First-principles data

r²SCAN run on CsKMg2F6 [P4/mmm] finished: self-trapped hole level depth = 4.20 eV, stabilisation energy of the self-trapped hole relative to the delocalised hole = 1.40 eV
RPBE run on PdPt3Ga2Al2 [P2_1, monoclinic], (100) face finished: RPBE ΔE_ads(*H) = 0.32 eV, CO adsorption energy using the revised PBE functional of Hammer, Hansen and Nørskov = -0.66 eV, H adsorption energy minus CO adsorption energy (RPBE) = 0.98 eV
r²SCAN run on Li3MgH5 [P4/mbm, tetragonal] finished: magnetization M = 0.00 μB/atom
r²SCAN run on Lu3Y2Pt2Sn [I-42m, tetragonal] finished: enthalpy of formation = -0.99 eV per atom
an estimate of Eu²⁺'s light (r2SCAN+U ΔSCF and a learned potential's force constants, scaled to measurement) run on KCa(N3)3 [R-3m] finished: estimated photon energy of the 5d–4f luminescence of divalent europium = 1.93 eV
RPBE run on Ru3Pt/Ru(0001), 175 °C, 1000 Pa (remark: counted from water less hydrogen) finished: ΔE(O*) = -0.12 eV
r²SCAN run on NaAlF4 [Cmcm, orthorhombic] finished: magnetization M = 0.00 μB/atom
r2SCAN+rVV10 run on TaTc [Pm-3m, cubic] finished: enthalpy of formation = -0.58 eV per atom
r2SCAN+D4 run on BOF [Pmn21], (100) surface finished: surface energy γ = 0.20 J/m^2
r2SCAN+rVV10 run on Li2HfZrSb2 [P-4m2, tetragonal], (001) face finished: surface energy γ = 0.37 J/m^2
PBE segregation energy in McLean's isotherm run on Al–0.11% Ca with a grain size of 200 nm and Σ5(310) grain boundaries finished: in-grain solute concentration cg = 0.046 at%
HSE06 run on KInO2 [R-3m, rhombohedral] finished: computed electronic band gap = 3.67 eV
r2SCAN+rVV10 run on BaAuP [Cmcm, orthorhombic] finished: average volume per atom = 27.2 Å³/atom
GGA-PBE run on Au5Sn [R32] finished: average volume per atom = 18.9 Å³/atom; vs experiment: volume 17.88 Å³/atom (diffraction)
PBEsol run on Si: the Si(001) surface with 1 Ge, 1 O, 1 Si and 3 H added, structure 3298d7 finished: total energy change from the initial state = -0.08 eV
GGA-PBE run on NbRh5 [P-62m, hexagonal], (10-10) face finished: workfunction = 4.46 eV
HSE06, with the vacuum from r2SCAN+rVV10 run on Li4TiS4 [I222, orthorhombic], (001) face finished: IP (HSE06) = 5.89 eV, HSE06 electron affinity of the most stable surface = 2.37 eV
r2SCAN+rVV10 run on Li2BaGeS4 [I-42m] finished: average volume per atom = 22.2 Å³/atom
HSE06+D3 run on PbBrF [P4/nmm] finished: average volume per atom = 21.6 Å³/atom; vs experiment: volume 22.10 Å³/atom (diffraction)
r²SCAN run on Pr5Pt3 [P6_3/mcm, hexagonal] (remark: 4f moments left out) finished: magnetization M = 0.00 μB/atom
GGA-PBEsol run on LaThPbSb [Pmm2, orthorhombic] finished: magnetization M = 0.00 μB/atom
r²SCAN run on Ti2MoSb2 [I4/mmm, tetragonal] finished: enthalpy of formation = -0.31 eV per atom
r²SCAN run on γ-Li2BeSiO4 finished: enthalpy of formation = -2.82 eV per atom
r2SCAN+rVV10 run on Ba3SbO [Pm-3m, cubic] finished: crystallographic density Dx = 5.90 g/cc, E_hull (compound itself excluded from the hull) = 27 meV atom⁻¹, cohesive energy per atom = 4.27 eV per atom, Fermi-level density of states = 0.52 per eV per atom